Calculated properties

Within SCAN+rVV10, Sb_Fe (15-fold site) in xifengite (Fe5Si3) (substituted fraction x = 1/20) (remark: doubtful) is found to have a total spin moment ms of the cell of 33 μ_B.
BeMg3Po4 (P-43m, cubic) was studied in PET-MAD-S 1.6 (machine-learned potential), where its aggregate shear-wave velocity VS equals 1.624 km s⁻¹ and its ΘD (elastic) equals 167.6 K.
A neutral Pt vacancy (site 4 of 4) in YSc2Pt9 (P4/mmm) (24-atom cell) was studied in DFT-PBEsol, where its average DOS within approximately ±0.4 eV of the Fermi level equals 0.606 states/eV per atom.
The (11-20) surface of CaMgAu2 (R-3m) (11.6 Å film) was studied in DFT-PBEsol, where its average DOS within approximately ±0.2 eV of the Fermi level equals 0.406 states/eV per atom.
Within DFT-PBEsol, a (110)-oriented surface of zinc-blende PoZn (slab thickness = 15.5 Å) is found to have a CBM depth below vacuum of 4.17 eV.
Within hybrid DFT (HSE06), a neutral Ag vacancy (site 2 of 2) in CsRbAg2ZrTe4 (P2) (36-atom cell, from the pure elements) (remark: doubtful: it includes the strain energy of another functional's geometry) is found to have an E_f of 1.78 eV.
Within DFT-PBEsol, Ga substituting for B in a sheet of BSe (1 in 32) is found to have an energy of substitution of 0.31 eV.
Within DFT (r2SCAN), a (100)-oriented surface of Bi2U (P4/nmm, tetragonal) (slab thickness = 4.4 Å) (remark: not the ground state; doubtful: the cell isn't fully relaxed) is found to have an electron work function of 4.66 eV.
Within BEEF-vdW, a neutral H interstitial in Sc3Zn2Ga (P4/mmm) (24-atom cell) is found to have an average DOS within approximately ±0.4 eV of the Fermi level of 0.689 states/eV per atom.
BGa3InNP4 (Cm, monoclinic) was studied in OFR2 (remark: doubtful: it includes the strain energy of another functional's geometry), where its energy relative to the composition-weighted average of Ga4BNP4 and In4BNP4 in their Cm forms equals 15.14 meV per atom.
Within DFT (LDA), the (10-10) surface of PdNi2 (P-3m1) (9.0 Å film) is found to have a calculated electronic band gap of 0.00 eV.
Within PBEsol+D3(BJ), a (010)-oriented surface of Ag2GeTe3 (Cmc21, orthorhombic) (slab thickness = 7.6 Å) is found to have a CBM depth below vacuum of 4.43 eV.
Within hybrid DFT (HSE06), Ge substituting for Nb in KNaLaNbO5 (P4/nmm) (1 in 4) is found to have an energy of substitution of 6.55 eV.
Within r²SCAN+SOC, Au_Mg (site 2 of 3) in Cu2LaMg6 (P4/mmm, tetragonal) (substituted fraction x = 1/24) is found to have an average DOS within approximately ±0.4 eV of the Fermi level of 0.507 states/eV per atom.
A neutral Ti vacancy (site 1 of 2) in Ti4InGeC2 (P-6m2) (32-atom cell, from the pure elements) was studied in SevenNet-l3i5 (machine-learned potential), where its E_f equals 3.97 eV.
Al4NbTaTi2 (I4/mmm, tetragonal) was studied in PET-OMAD-S (machine-learned potential), where its volume equals 16.1 Å³/atom.
Within hybrid DFT (HSE06), a neutral Ge vacancy (site 6 of 13) in Sn3Ge13 (Cm) (48-atom cell, Ge-rich) (remark: doubtful: it includes the strain energy of another functional's geometry) is found to have an E_f of 2.42 eV.
A (100)-oriented surface of Hg5S2Te3 (I-4m2, tetragonal) (slab thickness = 4.4 Å) was studied in DFT (LDA) (remark: doubtful: the cells may differ in a second way, such as a distortion that only some of them made, so their differences needn't come from the stated change), where its VBM depth below vacuum equals 5.27 eV.
In the lab, SrTa2O6 (Pnma) shows a volume of 13.12 Å³/atom (diffraction). Within MACE-MPA-0 (machine-learned potential), SrTa2O6 (P-31m) is found to have a volume of 14.9 Å³/atom.
Lu_Ag in chalcopyrite AgGaTe2 (substituted fraction x = 1/8) was studied in hybrid DFT (HSE06) (remark: doubtful), where its energy of substitution equals 0.16 eV.
A (110)-oriented surface of BCdLiO3 (P-1, triclinic) (slab thickness = 8.8 Å) was studied in DFT (r2SCAN), where its specific surface energy equals 1.03 J/m2.
A (101)-oriented surface of Ni3WZn2 (P4/mmm, tetragonal) (slab thickness = 12.9 Å) was studied in MS-PBEl, where its average DOS within approximately ±0.2 eV of the Fermi level equals 0.576 states/eV per atom.
The (100) surface of In2STe2 (Imm2) (8.7 Å film) was studied in PET-OMAD-S (machine-learned potential), where its specific surface energy equals 0.33 J/m2.
BrClI2Zr (C2, monoclinic) was studied in HSE06+D3, where its calculated electronic band gap equals 3.23 eV.